DFT results

HSE06 gives Ag2CdGeSe4 (I-4) a computed minimum vertical gap between the valence and conduction bands of 1.16 eV. HSE06 gives Mg2H2Se (P-3m1) a computed minimum vertical gap between the valence and conduction bands of 3.91 eV, a ρ of 3.07 g/cm^3 and a decomposition energy (negative if stable) of 118 meV per atom. HSE06 predicts that KCd4As3 (R-3m) has a computed minimum vertical gap between the valence and conduction bands of 0.08 eV. HSE06 predicts that ZnInSbTe (No. 31) has a computed minimum vertical gap between the valence and conduction bands of 1.08 eV. HSE06 predicts that KCN2H (No. 8) has a computed minimum vertical gap between the valence and conduction bands of 5.16 eV. HSE06 predicts that SnSe2 (tin diselenide) (No. 137) has a computed minimum vertical gap between the valence and conduction bands of 1.14 eV. Experiment gives SnSe2 (CdI2 type, P-3m1) a smallest direct gap of 1.62 eV (single crystal, 300 K, forbidden direct transitions, optical absorption edge). HSE06 predicts that In6Te2Se7 (No. 8) has a computed minimum vertical gap between the valence and conduction bands of 1.76 eV. HSE06 gives ordered LiTe0.5S1.5 (No. 14) a computed minimum vertical gap between the valence and conduction bands of 1.93 eV, a computed electronic band gap E_g with SOC included of 1.87 eV, a ρ of 3.20 g/cm^3 and a decomposition energy (negative if stable) of -19 meV per atom. Measurements on it find an optical gap of 1.95 eV (at an unstated temperature, from the optical absorption spectrum).